Calculated properties

Formula; Space group; Case; Method; V/N [Å³ per atom]; experiment
rutile MoO2; -; ε_biax = +0.75% in the (110) plane; r2SCAN; 11.5; unstrained MoO2 (P42/mnm): volume = 11.02 Å³/atom (diffraction)
Cs4CuAuAs2; C2/m; -; PBEsol; 34.1; -
PbS; Pm-3m; -; LDA; 22.3; PbS (Fm-3m): volume = 26.06 Å³/atom (250 K, diffraction)
Ag5Pt3; Cmmm; -; r2SCAN; 16.4; -
PdPt6Ti; C2/m; -; PET-OMAD-S (machine-learned potential); 14.8; -
O8Se3Te; Pm; uniaxially strained by +1% along [010]; rev-vdW-DF2; 14.5; -
AgCdLiS4Si; I-4; -; BLYP; 23.3; -
AgBi2; P-3m1; -; vdW-DF2; 33.1; -
BaAgN; C2/c; +2.4% uniaxial strain along [010]; PET-MAD-S 1.6 (machine-learned potential); 22.8; -
In3O2Sr7; Cmmm; uniaxially strained by +2% along [100]; r2SCAN; 28.9; -
GaPbPt4Y2; P312; -; SevenNet-l3i5 (machine-learned potential); 20.3; -
BBr4Na; Cmcm; -; r2SCAN; 30.3; -
S4TiZr; P2/m; ε_biax = -1.5% in the (100) plane; optB88-vdW; 20.9; -
MgN2Zr; P3m1; -; vdW-DF3-opt1; 12.6; -
AlNiRu2; Fm-3m; ε_biax = +0.5% in the (001) plane; PET-OMat-S (machine-learned potential); 13.0; -
RhSSb; Pmn21; uniaxially strained by +1.5% along [100]; PBEsol; 18.8; -